DFT results

Formula; Case; Functional; Cell volume per atom [A^3/atom]; measured
rhombohedral cesium triiodogermanate; ε_biax = +1% in the (11-20) plane; DFT-PBEsol; 42.0; unstrained CsGeI3 (R3m): volume = 42.79 Å³/atom (293 K, diffraction)